Task: estimate the GW (G0W0@PBE) result for RbMgAuS2 [Cmme, no. 67].
Answer: computed VBM–CBM gap 3.22 eV

Q: What does mBEEF give for Cu2GaFeTe4 [I-4, no. 82]?
A: The computed VBM–CBM gap is 0.00 eV.

Q: What does HISS give for PtAu3 [C2/m, no. 12]?
A: The computed VBM–CBM gap is 0.00 eV.

Task: estimate the DFT (LDA) result for BaCaPdO4 [P2/m].
Answer: computed VBM–CBM gap 0.55 eV

Q: What does DD-PBE0 give for Ca2MgPAs [Cmc21] (+2.4% biaxial strain in the (010) plane, other dimensions held)?
A: The computed VBM–CBM gap is 2.01 eV.

Q: What does DSH give for GaAl2N3 [Cmc21, no. 36] (lattice parameters set to InAl2N3 values)?
A: The computed VBM–CBM gap is 4.38 eV.
Measurements on GaAl2N3 (alloy, P63mc) find a band gap of 4.87 eV (film, optical transmittance and reflectance).

Task: estimate the DFT (LDA) result for Ta5W [P-3m1, no. 164] (under 8 GPa pressure).
Answer: computed VBM–CBM gap 0.00 eV

Task: estimate the HISS result for Cu2Ga2S3Se [R3m].
Answer: computed VBM–CBM gap 0.00 eV
Experiment gives CuGaS1.5Se0.5 (alloy, I-42d) an optical gap of 2.14 eV (absorption).